Q: What does SevenNet-0 (machine-learned potential) give for PbGe3Si4C4Sn4 [C2]?
A: The volume is 19 Å³ per atom.

Task: estimate the SevenNet-0+D3(BJ) (machine-learned potential) result for Sb4O2S2TeSe [Cm, No. 8].
Answer: volume 23 Å³ per atom

Task: estimate the HSE06+D3 result for La2Bi2O4IBr3 [I4mm, No. 107].
Answer: volume 23 Å³ per atom

Task: estimate the r2SCAN result for Sc3In2Te6 [C2/m, No. 12].
Answer: volume 32 Å³ per atom

Q: What does PBEsol give for Ti2NbPd8 [C2/m, No. 12]?
A: The volume is 15 Å³ per atom.

Task: estimate the MACE-MPA-0 (machine-learned potential) result for Ca3Bi3As2PSe2S [P1, No. 1].
Answer: volume 27 Å³ per atom

Q: What does PET-MAD-S 1.6+D3(BJ) (machine-learned potential) give for InGa3PAs3 [R3m, No. 160]?
A: The volume is 23 Å³ per atom.

Q: What does PBEsol give for ScZrSnC [P6_3mc, No. 186]?
A: The volume is 18 Å³ per atom.

Task: estimate the r2SCAN result for Cr2Rh5 [C2/c, No. 15].
Answer: volume 13 Å³ per atom

Task: estimate the PBEsol result for Zn2Ga3Al3 [Immm, No. 71].
Answer: volume 16 Å³ per atom

Task: estimate the r2SCAN result for ZrTi3Si2 [Fmm2, No. 42].
Answer: volume 16 Å³ per atom

Task: estimate the MS0 result for Cs2Ca2H2Cl3F [Fmmm, No. 69].
Answer: volume 26 Å³ per atom

When PdTe (P63/mmc) is measured, the volume is 21.17 Å³/atom (diffraction).
Q: What does r2SCAN give for kotulskite (PdTe) [P6_3/mmc, No. 194]?
A: The volume is 22 Å³ per atom.

Q: What does r²SCAN+rVV10 give for Tl2SnF2Cl4 [C2/m]?
A: The volume is 24 Å³ per atom.

Task: estimate the r²SCAN+SOC result for Hf2In5 [P4/mbm, No. 127].
Answer: volume 23 Å³ per atom

Task: estimate the SevenNet-l3i5 (machine-learned potential) result for TaIrCu4 [F-43m, No. 216].
Answer: volume 13 Å³ per atom

Experiment gives CdTe (F-43m) a volume of 34.01 Å³/atom (diffraction).
Task: estimate the r2SCAN result for zinc-blende CdTe [F-43m].
Answer: volume 35 Å³ per atom

Task: estimate the r²SCAN+D3(BJ) result for CaMgP2Te6 [R3, No. 146].
Answer: volume 31 Å³ per atom

Q: What does r2SCAN give for Hf3Mn2Pd [P4/mmm]?
A: The volume is 16 Å³ per atom.

Q: What does r2SCAN give for Ru4RhAl5 [P4/mmm, No. 123]?
A: The volume is 13 Å³ per atom.

Q: What does PBEsol give for Pd3Ag [Pm-3m, No. 221]?
A: The volume is 15 Å³ per atom.

Q: What does PET-OMat-S (machine-learned potential) give for Rb3K2CuAsP [R3m]?
A: The volume is 33 Å³ per atom.

Q: What does MACE-MPA-0 (machine-learned potential) give for Mg4Ag3Sn [R-3m, No. 166]?
A: The volume is 20 Å³ per atom.

Task: estimate the PET-MAD-S 1.6 (machine-learned potential) result for CdHg3ZnSe5 [Imm2, No. 44].
Answer: volume 28 Å³ per atom

When SmFeO3 (Pnma) is measured, the volume is 11.63 Å³/atom (diffraction).
Task: estimate the SevenNet-0 (machine-learned potential) result for SmFeO3 [Pnma, No. 62].
Answer: volume 12 Å³ per atom

Q: What does r²SCAN+SOC give for CuSn2 [Fm-3m, No. 225]?
A: The volume is 22 Å³ per atom.

Q: What does HSE06 give for TiNbRh6In4 [I4/mmm, No. 139]?
A: The volume is 16 Å³ per atom.

Q: What does MACE-MPA-0 (machine-learned potential) give for TiTa2Mo5 [I4/mmm, No. 139]?
A: The volume is 16 Å³ per atom.

Q: What does SevenNet-0 (machine-learned potential) give for CsKRhF6 [P3m1, No. 156] (remark: doubtful: it relaxed to a cell whose proportions differ from the given one's by over 8%)?
A: The volume is 19 Å³ per atom.

Q: What does r²SCAN+rVV10 give for Cs2RbFeF6 [Fm-3m, No. 225]?
A: The volume is 19 Å³ per atom.

Q: What does SevenNet-0 (machine-learned potential) give for CaMg2InO [P4/mmm, No. 123]?
A: The volume is 19 Å³ per atom.

Task: estimate the PET-MAD-S 1.6 (machine-learned potential) result for BaMg2Ag2Ga2 [R-3m, No. 166].
Answer: volume 23 Å³ per atom